Computed values

1. zinc-blende strontia: MS-B86bl volume 22.5 Å³ per atom [expt.: SrO (Fm-3m): volume = 17.01 Å³/atom (diffraction)]
2. InAl2N3 in I-4m2, under biaxial strain of +0.5% in the (001) plane: PBEsol lowest optical phonon at the zone centre (negative if imaginary) 157.2 cm⁻¹, mean electronic relative permittivity 5.675, long-wavelength refractive index (mean over directions) 2.382
3. Cd4HgSTe4 in R3m: PBEsol (remark: without LO-TO splitting) top optical phonon 263 cm⁻¹
4. ordered AuTe0.5S1.5 in Cc: PET-OMAD-S (machine-learned potential) (remark: without LO-TO splitting) top optical phonon 347 cm⁻¹